Computed values

r²SCAN predicts that monoclinic BNi4P in P21/m has an energy of formation of -0.40 eV per atom.

PBE gives trigonal Co2Mn2NiSn in P-3m1 an energy of formation of -0.05 eV per atom.

r²SCAN predicts that trigonal FeN2Nd in P3121 has an energy of formation of -0.96 eV per atom.

r²SCAN predicts that hexagonal CoFeSi in P63/mmc has an energy of formation of -0.25 eV per atom.

r2SCAN+U gives triclinic Co2F5OSb in P-1 an energy of formation of -2.20 eV per atom.

When Rh3Sc (Pm-3m) is measured, the formation enthalpy is -207 kJ/mol (give or take 0.015, by direct synthesis calorimetry). r²SCAN predicts that cubic Rh3Sc in Pm-3m has an energy of formation of -0.65 eV per atom.

r²SCAN gives hexagonal LiSnY in P63mc an energy of formation of -0.77 eV per atom.

r²SCAN predicts that tetragonal Cu2O11Sr4Ti2 in I4/mmm has an energy of formation of -2.61 eV per atom.

r2SCAN+U predicts that cubic Cl6CrNaRb2 in Fm-3m has an energy of formation of -1.93 eV per atom.

r²SCAN predicts that hexagonal Cl4CsLi3 in P-62c has an energy of formation of -2.08 eV per atom.

When FeO (Fm-3m) is measured, the formation enthalpy is -63.7 kcal/mol (nominal FeO). PBE predicts that tetragonal iron(II) oxide in P4/nmm has an energy of formation of -0.86 eV per atom.

r2SCAN+rVV10 gives tetragonal CdCs2PbTe4 in I-42m an energy of formation of -0.75 eV per atom.

HSEsol gives tetragonal Cl4Cs2I2Pd in I4/mmm an energy of formation of -1.24 eV per atom.

r2SCAN+rVV10 gives tetragonal Ba2HSb in P4/nmm an energy of formation of -1.12 eV per atom.

r2SCAN+U gives orthorhombic CsF6Fe2 in Imma an energy of formation of -2.76 eV per atom.

r²SCAN gives rhombohedral cadmium cyanamide in R-3m an energy of formation of -0.02 eV per atom.

PBE gives rhombohedral B4Hf7N5 in R-3m an energy of formation of -1.40 eV per atom.

r²SCAN predicts that tetragonal LiO2Y has an energy of formation of -3.14 eV per atom.

r2SCAN+rVV10 predicts that monoclinic Ca2Cu2Se5Th in C2/m has an energy of formation of -1.53 eV per atom.

r²SCAN gives trigonal CdF6InLi in P-31c an energy of formation of -2.71 eV per atom.

r²SCAN predicts that orthorhombic MnNa5O4 in Pmn21 has an energy of formation of -1.64 eV per atom.

r2SCAN+rVV10 predicts that orthorhombic CClW in Pmmn has an energy of formation of -0.20 eV per atom.

r²SCAN gives cubic IrPd2Sb in F-43m an energy of formation of -0.12 eV per atom.

In experiments on RuO2 (P42/mnm), the formation enthalpy is -305 kJ/mol (tetragonal, 298 K). r²SCAN predicts that rutile ruthenium dioxide has an energy of formation of -1.19 eV per atom.

r²SCAN predicts that GdVO4 in I41/amd has an energy of formation of -3.25 eV per atom.

r2SCAN+U gives orthorhombic FeMgO2 in Cmc21 an energy of formation of -2.17 eV per atom.

r²SCAN gives scheelite F4LiTm an energy of formation of -4.11 eV per atom.

r2SCAN+U gives triclinic CrF6Mn in P-1 an energy of formation of -2.88 eV per atom.

r²SCAN predicts that LiPd2P in Fm-3m has an energy of formation of -0.51 eV per atom.

PBE gives tetragonal Co2Y in P4/nmm an energy of formation of -0.07 eV per atom.

r2SCAN+rVV10 predicts that cubic BiNaSr in F-43m has an energy of formation of -0.85 eV per atom.

In experiments on La2Ni7 (P63/mmc), the formation enthalpy is -216 kJ/mol, or -0.249 eV/atom. r²SCAN predicts that hexagonal La2Ni7 in P63/mmc has an energy of formation of -0.26 eV per atom.